crystal	symmetry	system	method	remark	result	measured
Hf3VS8	R-3m	-	DFT-LDA	doubtful	total magnetic moment per atom 0.08 μB per atom	-
Ca2TiO4	P4_122	-	SevenNet-l3i5 (machine-learned potential)	without LO-TO splitting	highest phonon wavenumber at q = 0 (without LO–TO splitting) 644 cm-1	-
Hf2N2O	C2/m	-1% (001) biaxial strain	r²SCAN	-	longest Hf–neighbour distance in the first coordination sphere 2.388 angstrom; out-of-plane strain ε_⊥ for the (001) orientation 0.714 %	-
PtSSe	R-3m	ordering with R-3m symmetry, 38% of pairs unlike	r2SCAN+D3(BJ)	-	density ρ 8.281 g/cm³; average nearest-neighbor distance 2.438 angstrom; lattice constant a 3.622 angstrom; lattice parameter c 64.83 angstrom	-
C22H14N2	P2_1/c	under 4 GPa pressure	optB86b-vdW	-	electron band mass 1.23 m_0	-
TiWMoCo	Imm2	uniaxial [010] strain of -0.5%	HSE	-	total magnetic moment per atom 0.40 μB per atom	-
TiCo6Ge6	P6/mmm	uniaxial [0001] strain of -1.5%	OFR2	-	electronic density of states near the Fermi level (within about 0.4 eV) 0.683 states/eV per atom	-
PbSn2Zn2Te5	I4mm	-	PET-OMat-S (machine-learned potential)	-	volume per atom 30.3 Å^3/atom	-
ZrTiV3Ir	R3m	-	HSE	-	enthalpy of formation -0.49 eV per atom	-
CeNiMg3Al	Cmcm	-	GGA-PBEsol	-	enthalpy of formation -0.08 eV per atom	-
Cs2CdSnTeSe3	Cm	-	HSE	doubtful	electron band mass 0.28 m_0	-
delafossite CuInO2	R-3m	-	DFT-LDA	-	volume per atom 13.4 Å^3/atom	volume = 13.60 Å³/atom (diffraction)
SmAsO4	I4_1/a	-	HSE	-	total magnetic moment per atom 0.83 μB per atom	-
RaPtCl6	R-3m	-	HSE	doubtful	electron band mass 0.60 m_0	-
Co3FePdNi3	P4mm	-	HSE	-	volume per atom 12.0 Å^3/atom	-
C12H12F4CuN2	P-1	-	DFT-LDA	doubtful: the run may have ended in a false, metastable or unconverged electronic or spin state	computed band gap E_g 0.00 eV	-